Calculated properties

Formula  Symmetry  Case  Theory  Remark  Result  measured
orthorhombic calcium chloride  Pnnm, orthorhombic  (010) surface, slab thickness = 6.5 Å  r2SCAN meta-GGA  -  γ$_{surf}$ 0.3 J m-2  -
Ge4HfSn2SiO16  P1  -  DFT (PBE)  doubtful: it includes the strain energy of another functional's geometry  heat of formation -1.8 eV/atom  -
SnTi$_{2}$Sr$_{2}$BaO$_{9}$  P3m1, trigonal  neutral titanium monovacancy (V$_{Ti}$) (site 2 of 2), supercell size: 30 atoms  DFT (PBE)  -  net spin magnetization integrated over the cell 3.999 μB; largest atomic spin magnetic moment 0.546 μB  -
rock-salt scandium nitride  Fm-3m, cubic  (001) surface, slab thickness = 11.2 Å  PET-OMAD-S (machine-learned potential)  -  γ$_{surf}$ 1.4 J m-2  -
GaAgSeS  P-4, tetragonal  gallium-site zinc (Zn$_{Ga}$) (next to 4 S), 1 of 8 replaced  DFT (PBEsol)  -  energy of substitution 0.8 eV  -
CdMnSe2  R3m  -  DFT (PBE)  -  heat of formation -0.5 eV/atom  -
indium bismuthide  P4/nmm, tetragonal  (100) surface, slab thickness = 14.9 Å  DFT (PBEsol)  -  WF 4.1 eV  -
indium monoselenide  R3m, rhombohedral  two-dimensional crystal, number of layers: 1  TPSS  -  electron affinity χ 4.3 eV  InSe (layered, R3m): electron affinity 4.45 eV (few layers)
stishovite (silica)  -  neutral native oxygen interstitial (O$_{i}$), Si-rich limit, 24-atom supercell  WC  doubtful: it includes the strain energy of another functional's geometry  ΔE$_{f}$ 9.1 eV  -
ScY  P-6m2, hexagonal  neutral yttrium monovacancy (V$_{Y}$), biaxially strained by -2.4% in the (0001) plane, cell of 36 atoms  DFT (PBEsol)  -  density of electronic states g(E) within roughly 0.4 eV on either side of the Fermi level 1.721 states/eV per atom  -
Sn$_{4}$Pt  C2/c, monoclinic  neutral interstitial oxygen (O$_{i}$), Sn-rich limit, 30-atom supercell  LAK  doubtful: it includes the strain energy of another functional's geometry  ΔE$_{f}$ -2.1 eV  -
BaSrPt10  P6/mmm  -  DFT (PBE)  -  volume 19 Å^3/atom  -
GeSi3  P3m1  neutral Si vacancy (site 7 of 9), 36-atom cell, Si-rich  DFT (PBE)  doubtful: it includes the strain energy of another functional's geometry  ΔE$_{f}$ 3.1 eV  -
AlFe$_{2}$Cr  Fm-3m, cubic  neutral iron-on-aluminum antisite (Fe$_{Al}$), 32 atoms per supercell, pure elements as reference  DFT (PBEsol)  doubtful  ΔE$_{f}$ 1.2 eV  -
MgAg3  I4/mmm  Cu substituting for Mg, 1 in 8  DFT (PBEsol)  -  density of electronic states g(E) within roughly 0.4 eV on either side of the Fermi level 0.287 states/eV per atom  -
Zr3CN2  I4/mmm  -  r2SCAN meta-GGA  -  unit cell dimension a 3.267 Å; lattice constant c 13.95 Å  -
BC8 carbon  -  -  HSE06@PBE  -  computed lowest direct bandgap 3.474 eV  C (diamond, Fd-3m): smallest direct gap 7.3 eV
Co$_{2}$MoB$_{4}$  Immm, orthorhombic  (001) surface, slab thickness = 12.4 Å  DFT (PBE)  -  ⟨d$_{NN}$⟩ 1.936 Å; separation of the film's two opposite outermost atomic planes 10.67 Å; separation of the closest pair of atoms 1.788 Å  -
Hf$_{2}$SSe$_{2}$Te  P3m1, trigonal  neutral selenium-on-tellurium antisite (Se$_{Te}$), 24 atoms per supercell, pure elements as reference  r2SCAN+D3(BJ)  -  ΔE$_{f}$ -0.9 eV  -
Ga$_{5}$As$_{4}$Sb  Cm, monoclinic  arsenic-site tellurium (Te$_{As}$) (site 3 of 4), 1 of 12 replaced  r2SCAN meta-GGA  doubtful: it includes the strain energy of another functional's geometry  energy of substitution 1.1 eV  -
AlAg$_{2}$Sc  Fm-3m, cubic  neutral silver monovacancy (V$_{Ag}$), supercell size: 32 atoms  DFT (PBEsol)  -  density of electronic states g(E) within roughly 0.4 eV on either side of the Fermi level 0.432 states/eV per atom  -
rhombohedral MgZnSnGeO6  No. 146  -  DFT (PBEsol)  -  heat of formation -1.9 eV/atom  -
In$_{2}$Sr$_{4}$PN  Amm2, orthorhombic  (010) surface, slab thickness = 7.9 Å  DFT (PBE)  -  γ$_{surf}$ 0.5 J m-2  -
ScKRbCsH$_{6}$  F-43m, cubic  -  DFT (PBE)  -  directionally averaged hole effective mass (harmonic mean) 1.318 m0; frequency of the highest optical mode at Γ in the computed cell 1357 cm^-1; arithmetic mean of the Voigt and Reuss shear moduli 11.94 GPa; modulus of elasticity (Hill average) 29.25 GPa  -